First-principles data

At the r²SCAN level, monoclinic Mn5Ir2 [C2/m] shows a formation energy of -0.4 eV/atom.
According to r²SCAN, the tetragonal Zr4PtGa(2 1 0) surface [P4/mcc] has a surface energy of 1.9 J/m2.
At the r²SCAN+rVV10 level, Cu2Ge3O8 [C2/m] shows a volume of 10 Å³/atom.
According to r²SCAN, W11Al4 [P-1] has a net magnetic moment of 0.0 μB/atom.
According to HSE, trigonal MnPtAsO6 [P-31c] has a computed least direct gap of 1.65 eV.
At the HSE level, Cr2SnTeO8 [Cmmm] shows a computed least direct gap of 3.19 eV, a density of 6.15 g/cm³ and an energy above competing phases of 45 meV/atom.
At the r²SCAN level, MoAg40Au15 [P1] shows a largest atomic moment of 2.68 μB, a magnetisation of 0.00 T, a size of the spin polarisation at Fermi level of 0.00 % and a lead of parallel spins over the best other order of -7 meV per magnetic atom.
At the r²SCAN+rVV10 level, TlTeF5 [Pnma] shows a formation energy of -2.2 eV/atom.
According to r²SCAN, orthorhombic V72Ge23AsN24 [Fmm2] (no spin) has a density of 6.77 g/cm³, a cohesive energy of 5.34 eV/atom and a states at Fermi level of 0.623 per eV per atom.
According to r²SCAN, tetragonal Fe4Ni5 [I4/mmm] has a mean surface energy of the equilibrium shape of 2.424 J/m², a flatness of the equilibrium shape of 1.04, an elongation of the equilibrium shape of 1, a sphericity of the equilibrium shape of 0.95 and a formation energy of a 5 nm particle of 0.119 eV per atom.
According to HSE, tetragonal MgCdZn2O4 [I-42m] has a computed least direct gap of 2.48 eV, a computed band gap with spin-orbit coupling of 2.48 eV, a density of 5.35 g/cm³ and an energy above competing phases of 53 meV/atom.
According to r²SCAN, hexagonal LaPt6B2 [P6/mmm] has a bulk modulus of 183 GPa.
According to r²SCAN+rVV10, tetragonal Sc4SbTe3 [I4/mmm] has a shear modulus of 37 GPa and a Young's modulus of 94 GPa.
At the r²SCAN level, B2 iron rhodium [Pm-3m] shows a volume of 13 Å³/atom. As measured, it has a volume of 13.41 Å³/atom (diffraction).
According to r²SCAN+rVV10, Mg4VO5 [I4/m] has a shear modulus of 131 GPa and a Young's modulus of 314 GPa.
According to r²SCAN, trigonal PtAg5 [P-3m1] has a shear modulus of 39 GPa and a Young's modulus of 106 GPa.
At the RPBE level, the (001) surface of Fe5GeB2 [I4/mcm] (slab: large) shows an adsorption energy of F by RPBE of -0.186 eV.
According to HSE, orthorhombic MoTeSe [Pnma] has a computed least direct gap of 1.49 eV.
According to r²SCAN, the cubic Hf6Os7Al16(1 1 1) surface [Fm-3m] has a surface energy of 2.0 J/m2.
At the HSE level, orthorhombic HfGeTe3 [Pnma] shows a computed least direct gap of 0.55 eV and a computed band gap with spin-orbit coupling of 0.35 eV.
At the HSE level, Ba2ZnSb2 [Ibam] shows a complexity factor of the holes in HSE06 of 1.6, a hole mass in HSE06, in the lightest direction of 0.37 mₑ, a hole mass in HSE06, in the heaviest direction of 0.59 mₑ, a least vertical distance from the holes' band to the next, near its edge, in HSE06 of 0.02 eV, an assured complexity factor of the holes in HSE06 of 1.6 and an assured density-of-states mass of the holes in HSE06 of 0.65 mₑ.
At the BEEF-vdW, on RPBE's structures level, the orthorhombic TaRuB(3 1 1) surface [Pmma] shows an adsorption energy of CO by BEEF-vdW of -1.84 eV.
According to r²SCAN, AsTeS2 [P1] has an electronic permittivity by r2SCAN of 5.94.
At the r²SCAN level, Ti3Zn [P63/mmc] (remark: the magnetic order is undecided) shows a net magnetic moment of 0.3 μB/atom.
According to derived from HSE06, and from the study of self-trapping (r²SCAN, with the carrier's self-interaction removed), with any spin-orbit correction, orthorhombic PbGaO(BO3) [Pnma] has a computed band gap, with any spin-orbit shift, less the depth of the self-trapped hole's level of 3.29 eV.
According to r²SCAN with spin-orbit coupling, by independent particles and with the shift to HSE06's gap, where absorption reaches 1 per μm, monoclinic Ag2HgGeSe2S2 [C2] (gap: HSE06, wavelength: 589, thickness: 500) has a photon energy at which absorption reaches 1 per μm with spin-orbit coupling of 1.17 eV.
According to r²SCAN, trigonal Li3Ni4Al2 [P-3m1] has an energy of the cheapest swap of two unlike atoms of 0.24 eV.
At the r²SCAN level, B2 cobalt monosilicide shows a net magnetic moment of 0.5 μB/atom.
At the r²SCAN level, rhombohedral SmBN2 [R-3c] shows a density of 6.66 g/cm³ and an energy above competing phases of -33 meV/atom. In the lab, it shows a density of 6.65 g/cm³ (rhombohedral, X-ray density, XRD).
According to HSE, orthorhombic ordered In2Se0.5S2.5 [Pmmn] has a computed band gap of 1.2 eV.
At the r²SCAN level, the Mg2Ni3Si Laves phase(01-12) surface (remark: on (01−12), S nearest to Ni, H to Mg) shows a barrier to splitting adsorbed H2S in r2SCAN of 0.21 eV.
At the r²SCAN level, PbTi2O6 [C2/m] shows a density of 6.10 g/cm³, an energy above competing phases of 17 meV/atom and a cohesive energy of 5.77 eV/atom.